DFT results

crystal, space group, system, method, remark, result, experiment
galena (lead sulfide), Fm3̄m, -1% biaxial strain in the (111) plane, DFT-PBEsol, -, volume 25.5 A^3/atom, unstrained PbS (Fm-3m): volume = 26.15 Å³/atom (diffraction)
CdSn₃Te₄, P4/mmm, -, DFT (LDA), -, volume 29.4 A^3/atom, -
Cd2InSbO6, R3, -, DFT-HSE06, -, calculated E_gap 2.43 eV, -
Zn6SnO8, Fm-3m, -, optPBE-vdW, without LO-TO splitting, highest optical phonon frequency at Γ 561 cm^-1, -
TiV₂C₂, R3̄m, -, PBEsol+DMFT, -, largest screened d-shell local moment in the paramagnetic phase 0.094 μ_B; largest unscreened (instantaneous) d-shell local moment 1.744 μ_B; quasiparticle mass enhancement 1.177, -
Ca₄ScGa₅O₁₃, I4̄, -, DFT-PBEsol, "doubtful: the cells may differ in a second way, such as a distortion that only some of them made, so their differences needn't come from the stated change", average high-frequency dielectric constant 3.238, -
SiAsS, P1̄, -, DFT (LDA), doubtful: it relaxed to a cell whose proportions differ from the given one's by over 8%, formation energy from the elements -0.34 eV atom⁻¹, -
Ca4ZnO5, I4, -, DFT-HSE06, -, volume 13.1 A^3/atom, -
VMoIrAu, Pmmm, -, DFT-PBEsol, -, formation energy from the elements -0.11 eV atom⁻¹, -
LiYTe₂, P3m1, -, PET-MAD-S 1.6 (machine-learned potential), without LO-TO splitting, highest optical phonon frequency at Γ 320 cm^-1, -
hexagonal close-packed lead, -, started as C2/m, DFT-PBEsol, -, DOS within ~0.2 eV of E_F 0.535 states/eV per atom; ⟨v_F⟩ 11.93 10⁵ m/s; G_VRH 13.48 GPa; Hill-averaged Young's modulus 37.01 GPa; Poisson's ratio (Hill) 0.372; polycrystalline longitudinal sound velocity 2.392 km s⁻¹, "Pb (Fm-3m): shear modulus = 5.5 GPa (293 K), Young's modulus = 16 GPa (thin rod), Poisson's ratio = 0.45 (298 K), longitudinal speed of sound = 1.96 km/s (298 K)"
KBeP, P6₃/mmc, -, LMBJ, -, reciprocal of the direction-averaged inverse hole effective mass 0.518 m₀, -
NbW₄Mo, C2/m, -, DFT-HSE06, -, calculated E_gap 0.00 eV, -
CdAgCl₃, P3̄1m, -, DFT (LDA), doubtful, reciprocal of the direction-averaged inverse hole effective mass 1.103 m₀, -
Sc2IrNi3, R-3m, -, SevenNet-0 (machine-learned potential), -, bulk modulus K 140 GPa, -
RbCd₄P₂Sb, R3̄m, on the lattice of RbCd4P2As, DFT-PBEsol, without LO-TO splitting, highest optical phonon frequency at Γ 283 cm^-1, -
C40 chromium disilicide, -, -1.2% uniaxial strain along [0001], DFT-r2SCAN, -, lattice parameter a 4.378 angstrom; lattice constant c 6.240 angstrom; theoretical density 5.202 g/cm^3; average nearest-neighbour interatomic distance 2.433 angstrom; shortest Cr–neighbor distance in the first coordination shell 2.435 angstrom; maximum distance from Cr to its first-shell neighbors 2.531 angstrom, "unstrained CrSi2 (C40, P6222): density = 4910 kg/m³; unstrained CrSi2 (γ hP9, P6222): a = 4.42 Å"
CsKMg2As2, P4mm, on the lattice of CsKMg2P2, DFT-HSE06, -, calculated E_gap 1.94 eV, -
Ga2SbAs, Cm, -, DFT-HSE06, -, volume 25.9 A^3/atom, -
Ca2AuN, R-3m, -, DFT-r2SCAN, -, volume 20.3 A^3/atom, Ca2AuN (Cmcm): volume = 19.89 Å³/atom (diffraction)
KBeSb, P6₃/mmc, -, DFT-PBEsol, -, reciprocal of the direction-averaged inverse hole effective mass 0.279 m₀; G_VRH 25.28 GPa; Hill-averaged Young's modulus 60.82 GPa; second-order elastic constant C11 102.8 GPa; second-order elastic constant C12 25.70 GPa, -
barium cyanamide, R3̄m, -, DFT-PBEsol, without LO-TO splitting, highest optical phonon frequency at Γ 2008 cm^-1, "BaCN2 (tetragonal, I4/mcm): highest zone-centre phonon = 1960 cm⁻¹ (powder, FT-IR)"
RbIn4I5, I4/m, -, r2SCAN+rVV10, -, reciprocal of the direction-averaged inverse hole effective mass 0.471 m₀, -
Al₄Pb, I4/m, -, optB88-vdW, -, wavenumber of the lowest-lying optical phonon at the Brillouin zone centre (negative if imaginary) 64.67 cm^-1, -
Rb₄HgP₂, R3̄m, -, HISS, -, calculated E_gap 1.57 eV, -
Au₃InSb₂, I4/mmm, -, PET-OMat-S (machine-learned potential), -, formation energy from the elements -0.10 eV atom⁻¹, -
SbN₂SeS, C2/m, -, HSE06+D3(BJ), -, formation energy from the elements -0.08 eV atom⁻¹, -
Mg₂LaTaO₆, C2/m, -, MACE-MPA-0 (machine-learned potential), -, G_VRH 46.17 GPa; Hill-averaged Young's modulus 123.4 GPa; Poisson's ratio (Hill) 0.337; polycrystalline longitudinal sound velocity 5.806 km s⁻¹; polycrystalline transverse sound velocity 2.881 km s⁻¹; θ_D from elastic constants 400.7 K, -
potassium hexafluoroniobate, Fm3̄m, -, AM05, -, calculated E_gap 5.59 eV, -
ZrSi₂C₃, Imm2, -3% uniaxial strain along [010], PET-OMAD-S (machine-learned potential), -, volume 12.0 A^3/atom, -
AlTaGe, P4/nmm, -, DFT-r2SCAN, -, calculated E_gap 0.00 eV, -
bismuth telluride, C2/m, -, HSE06+D3(BJ), -, calculated E_gap 0.54 eV, "Bi2Te3 (tellurobismuthite, R-3m): band gap = 0.15 eV"